crystal & space group & system & experiment & method & remark & highest Γ-point phonon frequency [cm-1] \\
\hline
MoS$_2$ (molybdenum disulfide) & - & 2D sheet, both in-plane lattice constants changed by +1.2% & - & non-SCC DFTB+LJ (tight binding) & without LO-TO splitting & 716 \\
CoFeNi & #107 & - & - & EAM (force field) & without LO-TO splitting & 263 \\
Cd$_4$S$_2$SeTe & #12 & - & - & MACE-MPA-0 (machine-learned potential) & without LO-TO splitting & 208 \\
SnTe$_2$Zn & #166 & - & - & PET-OMat-S (machine-learned potential) & without LO-TO splitting & 134 \\
Br$_2$KTl & #164 & - & - & PET-MAD-S 1.6 (machine-learned potential) & without LO-TO splitting & 131 \\
AlBNAs & R3m & - & - & LDA & without LO-TO splitting & 883 \\
CHgOTi & #156 & - & - & PBEsol & without LO-TO splitting & 674 \\
CrFe$_2$Hf & #123 & ε = -3.6% along [001], all other strain components zero & - & PBEsol & without LO-TO splitting & 297 \\
Ca3CdO4 & Cmmm & - & - & PET-OMAD-S (machine-learned potential) & without LO-TO splitting & 457 \\
PtGe$_2$ (platinum digermanide) & #58 & - & - & PET-OMAD-S (machine-learned potential) & without LO-TO splitting & 234 \\
RbKAl2Br8 & Cmmm & - & - & PBEsol & without LO-TO splitting & 324 \\
Mg$_2$O$_3$Zn & #139 & - & - & PBEsol & without LO-TO splitting & 558 \\
sphalerite (zinc sulfide) & - & - & highest zone-centre phonon = 278 cm⁻¹ (at 16 K, by Raman scattering) & BLYP & without LO-TO splitting & 243 \\
ordered SnSe$_{0.2}$Te$_{0.8}$ & #139 & - & - & rev-vdW-DF2 & without LO-TO splitting & 125 \\
SnF$_4$ (tin(IV) fluoride) & #139 & - & - & PBE+D3(BJ) & without LO-TO splitting & 645 \\
2H-tungsten diselenide & #194 & -1.5% (0001) biaxial strain & unstrained WSe2 (P63/mmc): highest zone-centre phonon = 310 cm⁻¹ (resonant Raman scattering) & PET-MAD-S 1.6+D3(BJ) (machine-learned potential) & without LO-TO splitting & 317 \\
Mg$_5$O$_6$Zn & #65 & -1% (001) biaxial strain & - & PBEsol & without LO-TO splitting & 574 \\
CdPbS$_2$ & #166 & - & - & PBEsol & without LO-TO splitting & 251 \\
MoAlN2 & P3m1 & - & - & PET-OMAD-S (machine-learned potential) & without LO-TO splitting & 768 \\
Hf$_3$N$_8$Si$_3$ & #146 & - & - & PBEsol & without LO-TO splitting & 898 \\
ordered AlSb$_{0.25}$P$_{0.75}$ & #215 & +1% [001] uniaxial strain & - & PBEsol & without LO-TO splitting & 404 \\
SnSe (tin selenide) & - & 2D sheet, both in-plane lattice constants changed by +2.4% & - & PBE & without LO-TO splitting & 199 \\
marcasite-type ruthenium diarsenide & - & - & - & PW91 & without LO-TO splitting & 291 \\
CdI2-type hafnium disulfide & - & ε = +2% along [11$\bar{2}$0], all other strain components zero & unstrained HfS2 (P-3m1): highest zone-centre phonon = 336 cm⁻¹ (single crystal, Raman scattering) & PBE+D3(BJ) & without LO-TO splitting & 327 \\